DFT results

crystal  symmetry  case  measured  method  remark  result
YAgS2  C2  -  -  r²SCAN+D3(BJ)-ATM  -  formation energy from the elements -1.6 eV/atom
tetragonal PuIn(1 1 0) surface  P4/mmm  8.8 Å film  -  DFT (PBEsol)  -  vacuum work function 3.6 eV
stannite-type Cu2ZnSnSe4  -  substitutional Sc impurity at the Cu site, 1 in 10  -  HSE12  -  calculated occupied-unoccupied gap 0.000 eV
orthorhombic CaInCl3  Cmcm  neutral H interstitial, 30-atom cell  -  r2SCAN meta-GGA  -  net spin magnetisation per cell 1 μ_B; maximum site-projected spin moment 0.174 μ_B
hexagonal ZrO  -  substitutional Zn impurity at the Zr site (6-fold site), 1 in 18  -  r2SCAN meta-GGA  -  lattice parameter along the a axis 5.294 Å; c-axis length 3.184 Å; ⟨dNN⟩ (dopant site, 6-fold coordination) 2.369 Å; volume change per atom 0.099 %
spinel ZnGa2O4  Fd-3m  substitutional Se impurity at the Zn site, 12.5% Se  -  DFT (PBEsol)  -  calculated occupied-unoccupied gap 0.801 eV
trigonal CoAl6Ge2  P31m  neutral missing Al atom (10-fold site), 27-atom cell  -  r²SCAN+SOC  -  DOS near EF (about ±0.4 eV) 0.293 states/eV per atom
trigonal TaW2MoP4  P3m1  -  -  r2SCAN meta-GGA  -  DOS near EF (about ±0.4 eV) 0.395 states/eV per atom
CoInSn  P4/mbm  -  -  r2SCAN meta-GGA  -  lattice parameter along the a axis 6.306 Å; c-axis length 5.567 Å; mass density 8.775 g cm⁻³; mean nearest-neighbor separation 2.676 Å; average bond length from In to its 4 closest atoms 2.679 Å
tetragonal KLiS(1 0 0) surface  P4/nmm  4.3 Å film  -  r2SCAN meta-GGA  -  calculated min. direct gap 2.402 eV
antiperovskite Co3SnC  Pm-3m  B substituting for C, 1 in 7  -  DFT (PBEsol)  doubtful  net spin magnetisation per cell 6.893 μ_B
YPdAl5  P4/mmm  In substituting for Pd, 1 in 4  -  r²SCAN+SOC  -  DOS near EF (about ±0.4 eV) 0.314 states/eV per atom
VWSn  I4/mmm  (101) surface, 9.4 Å film  -  HISS  doubtful: it includes the strain energy of another functional's geometry  surface energy σ 2.2 J/m2
Ca3SnSe4  Pm-3m  -  -  r2SCAN meta-GGA  -  atomic volume 27 Å³ per atom
tetragonal BaMgIn3  I4mm  -  -  TASK  -  DOS near EF (about ±0.4 eV) 0.268 states/eV per atom
Ba3Ge4  Immm  (100) surface, 6.4 Å film  -  HSE06 hybrid DFT  -  calculated bandgap energy 0.0 eV
hexagonal LuPdAl  P-62m  -  -  r2SCAN meta-GGA  doubtful  DOS near EF (about ±0.2 eV) 0.575 states/eV per atom
orthorhombic TaNb2WS8  Pmm2  -  -  HISS+SOC  -  DOS near EF (about ±0.4 eV) 0.341 states/eV per atom
tetragonal MgCd2Hg2S5  I-4m2  substitutional Sb impurity at the Mg site, 1 in 5  -  HSE06 hybrid DFT  doubtful: it includes the strain energy of another functional's geometry  substitution energy 4.7 eV
tetragonal YZr2Zn  P4mm  neutral missing Zn atom, 32-atom cell  -  r2SCAN meta-GGA  -  mean outward relaxation of the nearest neighbours around the defect -0.033 Å; largest atomic shift in the host crystal 0.100 Å
tetragonal Ta2WSi2  P4/mbm  -  -  HSE06 hybrid DFT  -  DOS near EF (about ±0.4 eV) 0.425 states/eV per atom
tetragonal LaCrCl2F4  I4/mmm  -  -  DFT (PBEsol)  -  atomic volume 22 Å³ per atom
monoclinic PdAu2Zn6(1 0 0) surface  C2/m  8.3 Å film  -  DFT-LDA  doubtful: it includes the strain energy of another functional's geometry  surface energy σ 1.9 J/m2
Cu7Zn  Fm-3m  neutral Zn vacancy, 32-atom cell  -  DFT (PBEsol)  -  DOS near EF (about ±0.4 eV) 0.309 states/eV per atom
trigonal Ta2TiSiC4  P3m1  -  -  DFT (PBEsol)  -  elastic stiffness constant C33 343.3 GPa; elastic stiffness constant C44 52.36 GPa; Poisson's ratio νH in the Hill approximation 0.334; longitudinal wave velocity of the polycrystalline aggregate 6.167 km s⁻¹; vt (polycrystal) 3.078 km s⁻¹; θD from the mean sound velocity 440.1 K
trigonal CsKTeSe  P3m1  -  -  r2SCAN meta-GGA  -  atomic volume 45 Å³ per atom
orthorhombic CrB4  Immm  -  volume 7.48 Å³/atom (293 K, diffraction)  PET-OMat-S (machine-learned potential)  -  atomic volume 7 Å³ per atom
trigonal MgZn5S3Te3  P3m1  -  -  DFT (PBEsol)  -  calculated occupied-unoccupied gap 0.119 eV
orthorhombic Fe2Pt3Ni3  F222  neutral missing Pt atom (next to 4 Fe, 6 Ni and 2 Pt), 32-atom cell  -  WC  -  DOS near EF (about ±0.4 eV) 0.874 states/eV per atom; electron spin polarization in an energy window around EF -51.08 %; net spin magnetisation per cell 37.4 μ_B; maximum site-projected spin moment 3.111 μ_B
zinc-blende ScN  F-43m  -  ScN (Fm-3m): bulk modulus 221 GPa (powder, synchrotron XRD in a diamond anvil cell to 53.9 GPa)  HSE06 hybrid DFT  -  bulk modulus B 152 GPa
hexagonal WCr2(10-10) surface  P63/mmc  4.1 Å film  -  DFT (PBEsol)  -  surface energy σ 3.7 J/m2
monoclinic HfSnSe4  P21/m  ultrathin sheet, 1 layer  -  rev-vdW-DF2  -  ionization potential (IP) 6.0 eV